Compound & Space group & Method & Volume [Å³ per atom] & experimental value \\
\hline
Na$_4$CuCl$_5$ & C2/m, monoclinic & r2SCAN & 22.4 & - \\
half-Heusler YAuSn & - & r2SCAN & 25.0 & YAuSn (P63mc): volume = 22.87 Å³/atom (diffraction) \\
Cs4VMo3(SO4)8 & P-3 & r2SCAN+U & 15.8 & - \\
MoHg6P13Te & P-3 & r2SCAN+rVV10 & 21.3 & - \\
U$_2$Ta$_4$Al$_7$ & R$\bar{3}$m, rhombohedral & r2SCAN & 17.6 & - \\
PbPtBr$_6$ & C2/c, monoclinic & r2SCAN+rVV10 & 29.6 & - \\
inverse spinel MgIn$_2$S$_4$ & Imma, orthorhombic & r2SCAN+rVV10 & 22.0 & MgIn2S4 (Fd-3m): volume = 21.80 Å³/atom (diffraction) \\
KSc$_4$As$_3$Te$_2$ & R$\bar{3}$m, rhombohedral & r2SCAN & 24.6 & - \\
TiVCN & P4/nmm, tetragonal & r2SCAN & 9.3 & - \\
WS$_3$ & Im$\bar{3}$, cubic & r2SCAN & 19.1 & - \\
Cd2Si2SbAs3 & C2 & r2SCAN & 25.4 & - \\
Mg13Cd4In2Te18 & Pmm2 & r2SCAN & 34.2 & - \\
TlAg$_2$InS$_4$ & I$\bar{4}$, tetragonal & r2SCAN+rVV10 & 24.8 & - \\
K2SiAs2 & Ibam & r2SCAN+rVV10 & 29.0 & - \\
Ni7O8 & Cmmm & HSE06 & 9.4 & - \\
Ca$_{12}$PbO$_{13}$ & I4/m, tetragonal & HSE06 & 14.1 & - \\
Ag$_3$TaS$_4$ & I$\bar{4}$2m, tetragonal & r2SCAN & 23.5 & - \\
AlVO$_4$ & P3$_1$21, trigonal & r2SCAN+U & 15.5 & - \\
InGaAs2 & I-42d & r2SCAN & 25.4 & - \\
Cs4PbMg3I12 & R-3m & r2SCAN & 44.2 & - \\
Nb$_2$AlSiAs$_2$ & P$\bar{4}$m2, tetragonal & r2SCAN & 16.8 & - \\
Y$_6$Ge$_2$RuS$_{14}$ & P3, trigonal & r2SCANh & 21.0 & - \\
Ag$_5$Hg$_2$ & R$\bar{3}$m, rhombohedral & optB86b-vdW & 18.9 & - \\
Na$_3$Li(C$_2$O$_4$)$_2$ & P$\bar{1}$, triclinic & r2SCAN+rVV10 & 10.9 & - \\